Simulation summary

With GGA-PBEsol, we obtain for calcium zinc oxysulfide (CaZnOS) [#186] (uniaxial strain ∥ [11-20]: +0.75%) a V/N of 17.0 A^3/atom. With PET-OMat-S (machine-learned potential), we obtain for CGe [C2/m] a V/N of 12.4 A^3/atom. Calculations on Ga2Al3As3Sb2 [#44] (ε_biax = +3% in the (001) plane) with r²SCAN yield a V/N of 26.1 A^3/atom. With GGA-PBEsol, we obtain for V2MoAl [#131] a V/N of 13.9 A^3/atom. With r²SCAN, we obtain for Ca4Mg2BiAsSb2 [#6] a V/N of 29.0 A^3/atom. Calculations on Pd3Al [#71] with GGA-PBEsol yield a V/N of 14.3 A^3/atom. With PET-MAD-S 1.6 (machine-learned potential), we obtain for Sc3ZrSn2 [P-4m2] a V/N of 24.1 A^3/atom. Calculations on 2H-tungsten(IV) sulfide (ε_biax = -1% in the (0001) plane) with vdW-DF3-opt1 yield a V/N of 17.5 A^3/atom. Measurements on unstrained WS2 (P63/mmc) find a volume of 17.68 Å³/atom (diffraction). With GGA-PBEsol, we obtain for titanium orthosilicate (TiSiO4) [#65] a V/N of 9.1 A^3/atom. With GGA-PBEsol, we obtain for Ba2Rh [#186] a V/N of 39.6 A^3/atom. Calculations on Sc2GaAlN4 [#123] (at a pressure of 4.5 GPa) with r²SCAN yield a V/N of 10.1 A^3/atom. Calculations on Al6As5Sb [#115] (at a pressure of 1 GPa) with GGA-PBEsol yield a V/N of 23.6 A^3/atom. Calculations on MnCo [#221] with MEAM (force field) yield a V/N of 11.4 A^3/atom. With PET-OMat-S (machine-learned potential), we obtain for Ni2VSi3 [P-4m2] a V/N of 13.5 A^3/atom. With SCAN, we obtain for K2Te [Fm-3m] (+1.5% uniaxial strain along [001]) a V/N of 44.9 A^3/atom. Measurements on unstrained K2Te (Fm-3m) find a volume of 45.15 Å³/atom (diffraction). With r²SCAN, we obtain for ScSbSe [P4/nmm] (+1.5% uniaxial strain along [001]) a V/N of 24.6 A^3/atom. With HSE, we obtain for Rb3AuI2 [#71] a V/N of 49.9 A^3/atom. Calculations on Ta2Mo4CrWN4 [#107] with SevenNet-l3i5 (machine-learned potential) yield a V/N of 12.1 A^3/atom. Calculations on Ca2PtGaO6 [R-3] (at 16 GPa) with LDA yield a V/N of 10.2 A^3/atom. With r²SCAN, we obtain for In2AlNP2 [#156] a V/N of 20.2 A^3/atom. Calculations on Zn4SSe3 [#8] (ε_biax = -1% in the (001) plane) with PET-OMAD-S (machine-learned potential) yield a V/N of 21.3 A^3/atom. Calculations on ZnHfS3 [R-3c] with r²SCAN+D3(BJ)-ATM yield a V/N of 20.7 A^3/atom. Calculations on zirconium monosulfide (ZrS) [#129] (ε_biax = +0.8% in the (110) plane) with optB88-vdW yield a V/N of 18.3 A^3/atom. Experimentally, unstrained ZrS (P4/nmm) has a volume of 19.88 Å³/atom (diffraction). With r²SCAN, we obtain for Ta2WMoP4 [P-6m2] a V/N of 15.1 A^3/atom.